DFT results

wurtzite gallium phosphide by PBE => ρ 4.012 g/cm³, mean distance to the closest neighbouring atom 2.381 Å, unit-cell edge length a 3.880 Å, c-axis length 6.393 Å, shortest distance between gallium and a neighbouring atom 2.381 Å; vs measured: GaP (P63mc): a = 3.842, c = 6.335 Å (nanostructure, synchrotron X-ray diffraction); GaP (zinc blende, F-43m): density 4.138 g/cm³
cubic ordered Hf0.25Ti0.75C (P-43m) by PBE => ρ 5.524 g/cm³, mean distance to the closest neighbouring atom 2.070 Å, unit-cell edge length a 4.810 Å, mean Ti-site bond distance (CN = 4) 2.056 Å
orthorhombic tantalum pentoxide (Pmmn) by PBEsol => ρ 7.584 g/cm³, mean distance to the closest neighbouring atom 1.931 Å, unit-cell edge length a 3.845 Å, lattice parameter b 13.02 Å, mean Ta-site bond distance (CN = 5) 1.950 Å; vs measured: Ta2O5 (orthorhombic): density 8.02 g/cm³ (theoretical density)
cubic ordered Mg0.75Cd0.25Te (P-43m) by PBEsol => ρ 4.318 g/cm³, mean distance to the closest neighbouring atom 2.787 Å, unit-cell edge length a 6.444 Å, mean Mg-site bond distance (CN = 4) 2.785 Å
cubic TaSTe (F-43m) by PBE => ρ 7.528 g/cm³, mean distance to the closest neighbouring atom 2.596 Å, unit-cell edge length a 10.63 Å, mean Ta-site bond distance (CN = 3) 2.429 Å
cubic ThC12 (Fm-3m) by r2SCAN => ρ 6.428 g/cm³, mean distance to the closest neighbouring atom 1.576 Å, unit-cell edge length a 7.298 Å, mean C-site bond distance (CN = 5) 1.768 Å
hexagonal NbWAl (P-6m2) by PBEsol => ρ 10.23 g/cm³, mean distance to the closest neighbouring atom 2.667 Å, unit-cell edge length a 4.598 Å, c-axis length 2.691 Å, mean Nb-site bond distance (CN = 11) 2.837 Å
trigonal InGa3Al2Sb6 (P3m1) by r2SCAN => ρ 5.093 g/cm³, mean distance to the closest neighbouring atom 2.674 Å, unit-cell edge length a 4.400 Å, c-axis length 21.56 Å, mean Sb-site bond distance (CN = 4) 2.695 Å
delafossite copper aluminum oxide (R-3m) by PBEsol => ρ 5.074 g/cm³, mean distance to the closest neighbouring atom 1.878 Å, unit-cell edge length a 2.857 Å, c-axis length 17.01 Å, mean Al-site bond distance (CN = 6) 1.913 Å; vs measured: density 5.06 g/cm³ (delafossite), a = 2.86 Å (delafossite, X-ray diffraction)
AlInGa2O6 (R3) by PBE => ρ 6.004 g/cm³, mean distance to the closest neighbouring atom 1.951 Å, unit-cell edge length a 5.123 Å, c-axis length 13.77 Å, mean Al-site bond distance (CN = 6) 1.951 Å
monoclinic ordered Cs0.5Rb0.5Cl4 (Pc) by PBE => ρ 2.445 g/cm³, mean distance to the closest neighbouring atom 2.487 Å, unit-cell edge length a 9.405 Å, lattice parameter b 7.581 Å, c-axis length 10.32 Å, β (conventional cell) 112.1 deg
CaTiO3 (P4mm) by PBE => ρ 3.544 g/cm³, mean distance to the closest neighbouring atom 1.963 Å, unit-cell edge length a 3.775 Å, c-axis length 4.470 Å, mean Ca-site bond distance (CN = 12) 2.810 Å; vs measured: CaTiO3 (Pnma): density 4 g/cm³